First-principles data

- Ga2AlAs3 in I-4m2, +2.4% biaxial strain in the (001) plane: PBEsol volume 23 Å³ per atom
- C14H24Si2 in C2/m: r2SCAN+D3(BJ) volume 10 Å³ per atom [expt.: volume = 10.27 Å³/atom (173 K, diffraction)]
- AlIn$_{4}$N$_{4}$As in #160: r2SCAN volume 17 Å³ per atom
- MoInOF2 in P4/mmm: vdW-DF-cx volume 14 Å³ per atom
- Pt$_{2}$MnSe$_{6}$ in #12, no spin: r2SCAN+rVV10 volume 21 Å³ per atom
- SeO$_{2}$Cl$_{2}$ in #43, at 4 GPa: r2SCAN+D3(BJ) volume 18 Å³ per atom
- AlY$_{3}$Mg$_{2}$ in #164: SevenNet-l3i5 (machine-learned potential) volume 26 Å³ per atom
- Al$_{3}$Co$_{2}$Mn in #123: PBEsol volume 12 Å³ per atom
- TiCrMo$_{2}$N$_{4}$ in #164: r2SCAN volume 9 Å³ per atom
- TiS in #187, +0.8% biaxial strain in the (11-20) plane: r2SCAN volume 15 Å³ per atom [expt.: unstrained TiS (R-3m): volume = 14.86 Å³/atom (diffraction)]
- V2Ru in P-3m1: PBEsol volume 13 Å³ per atom
- In2Al4As3Sb3 in P3m1: PBEsol volume 28 Å³ per atom